hexagonal ZnTe in P63mc | PBEsol (remark: without LO-TO splitting) | top zone-centre optical mode 184 cm⁻¹; vs experiment: ZnTe (zinc blende, F-43m): highest zone-centre phonon = 177 cm⁻¹ (single crystal, 300 K, off-resonance Raman)
NaIn4I5 in R-3m | PET-OMat-S (machine-learned potential) (remark: without LO-TO splitting) | top zone-centre optical mode 132 cm⁻¹
ordered InI0.5Br0.5 in C2/m | PET-OMAD-S+D3(BJ) (machine-learned potential) (remark: without LO-TO splitting) | top zone-centre optical mode 208 cm⁻¹
ordered Mg0.5Hg0.5SnAs2 in I-4 | WC (remark: without LO-TO splitting) | top zone-centre optical mode 293 cm⁻¹
Ba5Mg in P-62m | HISS (remark: without LO-TO splitting) | top zone-centre optical mode 86 cm⁻¹
Rh3Ru5 in I-4m2 | PET-OMAD-S (machine-learned potential) (remark: without LO-TO splitting) | top zone-centre optical mode 235 cm⁻¹
ordered SnPbSe0.5Te1.5 in Cmmm | PET-OMAD-S (machine-learned potential) (remark: without LO-TO splitting) | top zone-centre optical mode 117 cm⁻¹
AgInS2 in P3m1, constrained to the AgInSe2 lattice | LDA (remark: without LO-TO splitting) | top zone-centre optical mode 288 cm⁻¹
TiNb2Cd in P42/mmc | PBEsol (remark: without LO-TO splitting) | top zone-centre optical mode 282 cm⁻¹
Zr3TiO in Pm-3m | MACE-MPA-0 (machine-learned potential) (remark: without LO-TO splitting) | top zone-centre optical mode 403 cm⁻¹
CrFeSi2 in Fm-3m | PBEsol (remark: without LO-TO splitting) | top zone-centre optical mode 347 cm⁻¹
Ni2AgAuSe8 in C2/m | PET-OMat-S (machine-learned potential) (remark: without LO-TO splitting) | top zone-centre optical mode 251 cm⁻¹
BaAuP in I-4m2 | HSE06 (remark: without LO-TO splitting) | top zone-centre optical mode 320 cm⁻¹
Mn7Co in R-3m | PBEsol (remark: without LO-TO splitting) | top zone-centre optical mode 285 cm⁻¹
BaIrGe in P4/nmm | PET-MAD-S 1.6 (machine-learned potential) (remark: without LO-TO splitting) | top zone-centre optical mode 232 cm⁻¹
Be4ZnTe5 in I-4m2 | PET-OMat-S+D3(BJ) (machine-learned potential) (remark: without LO-TO splitting) | top zone-centre optical mode 535 cm⁻¹
Pb2BiI in R-3m | PBEsol (remark: without LO-TO splitting) | top zone-centre optical mode 84 cm⁻¹
In2ScAlO6 in C2/m | SevenNet-0+D3(BJ) (machine-learned potential) (remark: without LO-TO splitting) | top zone-centre optical mode 677 cm⁻¹
InGa2Al3P6 in P3m1 | PET-OMat-S (machine-learned potential) (remark: without LO-TO splitting) | top zone-centre optical mode 453 cm⁻¹
EuAuTeF in P4/nmm | SevenNet-l3i5 (machine-learned potential) (remark: without LO-TO splitting) | top zone-centre optical mode 238 cm⁻¹
HgIn4P4Te in R3m | PET-OMat-S (machine-learned potential) (remark: without LO-TO splitting) | top zone-centre optical mode 310 cm⁻¹
NiCu4Al2 in R-3m | SevenNet-0 (machine-learned potential) (remark: without LO-TO splitting) | top zone-centre optical mode 360 cm⁻¹
ZrPo in P63/mmc, +1.5% [1-100] uniaxial strain, lateral dimensions fixed | PBEsol (remark: without LO-TO splitting) | top zone-centre optical mode 170 cm⁻¹
BaCu2S2 in I4/mmm, uniaxial strain ∥ [110]: -0.75% | vdW-DF-cx (remark: without LO-TO splitting) | top zone-centre optical mode 298 cm⁻¹
Pb4Sn3Se7 in R3m | SevenNet-0 (machine-learned potential) (remark: without LO-TO splitting) | top zone-centre optical mode 148 cm⁻¹
C32H34N2O2S2 in P-1, under an applied pressure of 3 GPa | HSE06+D3(BJ) (remark: doubtful: the cell isn't fully relaxed; without LO-TO splitting) | top zone-centre optical mode 3286 cm⁻¹
V2FeCo3 in C2 | PET-OMat-S (machine-learned potential) (remark: without LO-TO splitting) | top zone-centre optical mode 320 cm⁻¹
Kr in P63/mmc, uniaxial strain ∥ [1-100]: +2% | LDA (remark: without LO-TO splitting) | top zone-centre optical mode 65 cm⁻¹
CsKZnPb in Ama2 | PET-OMat-S (machine-learned potential) (remark: without LO-TO splitting) | top zone-centre optical mode 186 cm⁻¹
Cd2HgSe2Te in P3m1 | Stillinger-Weber (force field) (remark: without LO-TO splitting) | top zone-centre optical mode 249 cm⁻¹
CF3I in Cmce, at 1 GPa | rVV10 (remark: without LO-TO splitting) | top zone-centre optical mode 1091 cm⁻¹
Ni2Cu5 in C2/c | SevenNet-l3i5 (machine-learned potential) (remark: without LO-TO splitting) | top zone-centre optical mode 270 cm⁻¹